Within HSE06@PBE, In2Si2O7 (C2/m) is found to have a calculated E_g of 4.70 eV. Si_Ge in a sheet of Sb2Ge3O9 (on 1 of 6 sublattice sites) was studied in PBEsol+D3, where its VBM depth below vacuum equals 6.09 eV. Au substituting for Hg in MgHgIn4S8 (F-43m) (1 in 4) was studied in LDA (remark: doubtful: it includes the strain energy of another functional's geometry), where its substitution energy E_sub equals 1.27 eV. The (0001) surface of α-quartz silicon dioxide (P3_121) (film 5.5 angstroms in thickness) was studied in LDA (remark: doubtful: it includes the strain energy of another functional's geometry), where its surface energy γ equals 2.62 J/m². Experimentally, SiO2 (quartz, P3121) has a mean surface energy of 0.78 J/m² (powder). Within PET-MAD-S 1.6 (machine-learned potential), rhombohedral ordered In0.5Al0.5Bi (R-3m) is found to have a volume per atom of 28.4 Å³ per atom. Within PBEsol+D3(BJ), Mg_Zn in kesterite-type copper zinc tin sulfide (on 1 of 4 sublattice sites) (remark: doubtful: it includes the strain energy of another functional's geometry) is found to have a substitution energy E_sub of -1.32 eV. Within r²SCAN, P_S (site 1 of 3) in monoclinic ordered Cd0.8Zn0.2S0.6Se0.4 (Cm) (on 1 of 9 sublattice sites) is found to have a substitution energy E_sub of 2.54 eV. Neutral Vac_Hf in anatase hafnia (I4_1/amd) (Hf-rich limit, 30-atom supercell) was studied in rSCAN (remark: doubtful: it includes the strain energy of another functional's geometry), where its defect formation energy equals 19.09 eV. The (010) surface of orthorhombic SrZn2Si2 (Imm2) (film 6.6 angstroms in thickness) was studied in PBE, where its mean distance to the closest neighbouring atom equals 2.653 angstrom, its height difference between the highest and lowest nuclei in the film equals 4.627 angstrom and its minimum nearest-neighbour distance equals 2.450 angstrom. The (010) surface of W3SiGe5 (Fmm2) (7.1 Å film) was studied in r²SCAN (remark: doubtful: it includes the strain energy of another functional's geometry), where its surface energy γ equals 1.76 J/m². Within PBE, the (001) surface of m-zirconium dioxide (film 8.0 angstroms in thickness) is found to have a VBM depth below vacuum of 7.11 eV. Within PBE, the (100) surface of tetragonal yttrium tantalate (YTaO4) (I-4m2) (film 4.0 angstroms in thickness) is found to have a calculated E_g of 4.36 eV. Measurements on YTaO4 (P2/c) find an optical gap of 5.1 eV (at an unstated temperature, from absorption and luminescence, on a powder).